formula, space group, case, functional, remark, result, observed
SnPtS2Se2, P3m1, "Sb substituting for S (site 2 of 2), 1 in 8", BLYP, doubtful, net magnetic moment of the simulation cell (spin only) 0.181 Bohr magnetons; maximum site-projected spin moment 0.018 Bohr magnetons, -
ScTaC2, P63/mmc, "neutral Ta-on-Sc antisite, 32-atom cell", GGA-PBEsol, -, average outward breathing displacement of the defect's nearest neighbours -0.060 Å; displacement d_max of the most displaced host atom 0.065 Å, -
Mo2C (dimolybdenum carbide), #164, -, PET-MAD-S 1.6 (machine-learned potential), -, volume per atom 13 Å3/atom, -
Ti4Ge2Ni5Si, #5, -, BLYP, -, density of electronic states g(E) within roughly 0.4 eV on either side of the Fermi level 0.811 states/eV per atom, -
LaNi2As2, P4/nmm, -, AM05, -, density of electronic states g(E) within roughly 0.4 eV on either side of the Fermi level 0.465 states/eV per atom, -
ZnMg3SiGeO8, #156, -, r²SCAN, -, unit-cell parameter a 5.960 Å; lattice parameter c 4.861 Å, -
Ga2BAs3, P3m1, "(11-20) surface, 5.8 Å film", HSE, -, calculated smallest valence-to-conduction band gap at the same k-point 0.884 eV, -
hafnon (hafnium silicate), -, -, LDA, -, heat of formation -3.6 eV atom⁻¹, "formation enthalpy -2050 kJ/mol, or -3.542 eV/atom (powder, 298 K, drop solution calorimetry)"